* rutile TiO2 (P42/mnm), +0.75% isotropic strain within the (001) plane: r²SCAN average volume per atom 10.5 Å^3/atom; vs experiment: unstrained TiO2 (P42/mnm): volume 10.38 Å³/atom (diffraction)
* ordered Sn0.5Si0.5O2 (P21), -1% isotropic strain within the (010) plane: rigid-ion Morse (force field) (remark: doubtful: it relaxed to a cell whose proportions differ from the given one's by over 8%) average volume per atom 14.2 Å^3/atom
* IrAl6 (I4/mmm): PET-OMat-S (machine-learned potential) average volume per atom 15.8 Å^3/atom
* NaScSTe (R3m), R3m order with 50% unlike pairs: PBE average volume per atom 24.3 Å^3/atom
* BaSrZr2O6 (Fm-3m), -0.8% isotropic strain within the (111) plane: rigid-ion Morse (force field) average volume per atom 14.5 Å^3/atom
* ordered Hf0.25Zr0.75O2 (Pm): PBEsol average volume per atom 11.7 Å^3/atom
* HfZrCN (R3m): PET-OMAD-S (machine-learned potential) average volume per atom 12.0 Å^3/atom
* Cu4MgSi (P-6m2), 10 GPa: PBE average volume per atom 12.1 Å^3/atom
* In2Ga2SeTe3 (Fmm2), -1.5% biaxial strain in the (100) plane: r²SCAN average volume per atom 29.4 Å^3/atom
* Li2TaNbO6 (R-3), -0.5% uniaxial strain along [11-20]: MACE-MPA-0 (machine-learned potential) average volume per atom 11.0 Å^3/atom
* MgAgZn2 (Fm-3m), at 4 GPa: PET-MAD-S 1.6 (machine-learned potential) average volume per atom 15.2 Å^3/atom
* Li2TaAsO6 (R3), -1.2% isotropic strain within the (0001) plane: PET-OMat-S (machine-learned potential) average volume per atom 9.7 Å^3/atom
* Y2InGaSe6 (P-6m2), 2 GPa: PBEsol average volume per atom 26.1 Å^3/atom
* Al2InGa3N3Sb3 (P31m): LDA average volume per atom 19.2 Å^3/atom
* Cs4CaPb3Br12 (Im-3m): PBEsol average volume per atom 39.5 Å^3/atom
* WC-type NbN (P-6m2), -1.2% isotropic strain within the (10-10) plane: revTPSS average volume per atom 10.7 Å^3/atom; vs experiment: unstrained NbN (P-6m2): volume 10.44 Å³/atom (diffraction)
* LiMg7 (P-6m2), -0.5% isotropic strain within the (0001) plane: PBEsol average volume per atom 21.9 Å^3/atom
* hcp Rh: MACE-MPA-0 (machine-learned potential) average volume per atom 14.1 Å^3/atom; vs experiment: Rh (Fm-3m): volume 13.75 Å³/atom (diffraction)
* TaNiSi2 (I4/mmm), at 7.5 GPa: PBEsol average volume per atom 12.8 Å^3/atom
* ordered Cd0.2Zn0.8Te (I-4m2), 4 GPa: PBE+D4 average volume per atom 27.8 Å^3/atom
* ordered Ga0.75Al0.25As (Cc): PBEsol average volume per atom 23.0 Å^3/atom
* ordered HfSi1.5Ge2.5 (R3m): PET-MAD-S 1.6 (machine-learned potential) average volume per atom 23.9 Å^3/atom
* cubic CsO4Cl (F-43m), -0.5% axial strain in the [110] direction: PBE average volume per atom 22.0 Å^3/atom; vs experiment: unstrained CsO4Cl (F-43m): volume 21.01 Å³/atom (diffraction)
* ordered Ga0.6Al0.4Sb (R3m), -1.5% axial strain in the [1-100] direction: LDA average volume per atom 27.8 Å^3/atom
* GePb3C3Sn (Pmm2), -1.5% axial strain in the [100] direction: PBEsol average volume per atom 20.4 Å^3/atom
* ordered In0.5Ga0.5P (P3m1): PBEsol average volume per atom 22.7 Å^3/atom
* MgZn2O3 (Cm), -2% axial strain in the [010] direction: PBE average volume per atom 12.2 Å^3/atom
* SeMoO6 (P4/mmm), 7.5 GPa: PBEsol average volume per atom 12.3 Å^3/atom
* YbZrWO6 (P4mm): r²SCAN average volume per atom 13.7 Å^3/atom
* K (Im-3m): AM05 average volume per atom 71.6 Å^3/atom; vs experiment: volume 71.77 Å³/atom (66 K, diffraction)
* L21 MnNi2Al: LDA average volume per atom 11.2 Å^3/atom
* LiNbO2 (P63/mmc), at 1.5 GPa: r²SCAN average volume per atom 9.4 Å^3/atom; vs experiment: LiNbO2 (P63/mmc) at ambient pressure: volume 9.66 Å³/atom (diffraction)